Within PBE, chalcopyrite ZnGeAs<sub>2</sub> (I-42d, no. 122) is found to have a bulk elastic modulus of 59 GPa.
Experimentally, Tc (P63/mmc) has a volume of 14.30 Å³/atom (diffraction). Within revPBE+D3, hcp Tc (P63/mmc) is found to have a V/N of 13.9 Å3/atom.
Experimentally, RuO2 (P42/mnm) has a volume of 10.46 Å³/atom (diffraction). modified-fluorite RuO<sub>2</sub> was studied in B3LYP, where its V/N equals 9.8 Å3/atom.
Within r2SCAN+rVV10, LaNi<sub>12</sub>B<sub>6</sub> (Cmc2<sub>1</sub>, no. 36) is found to have a formation enthalpy of -0.41 eV/atom.